First-principles data

| formula | symmetry | system | method | volume [Å³/atom] | experiment |
|---|---|---|---|---|---|
| calcite (calcium carbonate) | - | - | SevenNet-0 (machine-learned potential) | 12.7 | volume 12.23 Å³/atom (298 K, diffraction) |
| 10H-zinc sulfide | - | uniaxially strained by -2% along [11̄00] | PET-MAD-S 1.6 (machine-learned potential) | 19.4 | unstrained ZnS (10-layer polytype, P63mc): volume 19.76 Å³/atom (diffraction) |
| NbO₄Zr | P2₁/m, No. 11 | - | PBE | 11.3 | - |
| Pb₂S₃Sn | Immm, No. 71 | - | LDA | 24.6 | - |
| ordered Hf₀.₅Ti₀.₅O₂ | P2₁, No. 4 | +1.6% (001) biaxial strain | PBEsol | 10.7 | - |
| ordered Sn₀.₅Ge₀.₅O₂ | I4̄m2, No. 119 | uniaxially strained by -1.2% along [001] | r2SCAN | 12.0 | - |
| HgPbSSe | Pmm2, No. 25 | - | MACE-MPA-0 (machine-learned potential) | 28.0 | - |
| MgCdSe2 | P3m1 | - | revPBE | 29.0 | - |
| ordered Zr₀.₅Ti₀.₅NbSi₂ | Pmm2, No. 25 | - | PBE | 16.2 | - |
| Al₆AuHf₄Mg | C2/m, No. 12 | - | MACE-MPA-0 (machine-learned potential) | 17.9 | - |
| O₈SiZr₃ | R3̄m, No. 166 | - | PBE | 10.8 | - |
| Cd5PbSe6 | P-3m1 | - | PBEsol | 23.1 | - |